First-principles data

## BaRuO4 [I4_1/a]
LAK results
remark: not the ground state
maximum local spin moment: 1.116 μ_B

## TiRhCoPb [R3m]
r2SCAN results
maximum local spin moment: 1.642 μ_B

## Ba2UMnS6 [Fm-3m]
MGGAC results
maximum local spin moment: 3.758 μ_B

## CsMnBr3 [Pm-3m]
SCAN results
maximum local spin moment: 4.380 μ_B
experiment: CsMnBr3 (CsNiCl3 type, P63/mmc): ordered moment 3.5 μB (for Mn, 4.5 K)

## EuFCl [P4/nmm], +2% uniaxial strain along [001], other dimensions held
r2SCANh results
maximum local spin moment: 6.626 μ_B

## NiRhF6 [P-3]
PBEsol results
maximum local spin moment: 1.569 μ_B
configurational energy (R-3 ordering taken as zero): 19.43 meV atom⁻¹

## PtMn [P4/mmm]
MS-PBEl results
maximum local spin moment: 3.798 μ_B
experiment: ordered moment 4.3 μB (powder, for Mn, 295 K, neutron diffraction)

## alpha-oxygen, started as C2/m
HSE06+D3(BJ) results
maximum local spin moment: 0.830 μ_B

## CsAgRuCl6 [P312]
r2SCAN+rVV10 results
maximum local spin moment: 1.332 μ_B

## Cr2HfTaC2N2 [C2/m]
HSE12s results
maximum local spin moment: 2.654 μ_B

## RbFeO6I [P312], at 5 GPa
BLYP results
maximum local spin moment: 1.631 μ_B

## TaMo3O8 [R-3], on the lattice of TaRu3O8
PBEsol results
remark: doubtful: the result may have an error that comes from the set-up or the analysis
maximum local spin moment: 1.199 μ_B

## rhombohedral CrCl3 [R-3]
HSE06 results
maximum local spin moment: 2.965 μ_B
experiment: ordered moment 2.86 μB (single crystal, for Cr, 5.5 K, single-crystal neutron diffraction)

## C14H20CuF12N2O2 [P2/c], at 1.5 GPa
r2SCAN+D3(BJ)-ATM results
maximum local spin moment: 0.617 μ_B

## CaFe3O4 [Pm-3m], spins up-up-down
HSE06 results
maximum local spin moment: 3.524 μ_B
energy difference E − E(ferromagnetic start): -4.967 meV per Fe atom

## CrAs2 (chromium diarsenide) [Pnnm], spins up-up-down-down
HSE06 results
maximum local spin moment: 2.190 μ_B